How well do first-principles methods describe PbFe2V2O8F2 (C2/m)?

Volume
- calculated, r2SCAN+U: 13.34 Å³/atom
- lab: 13.29 Å³/atom (diffraction)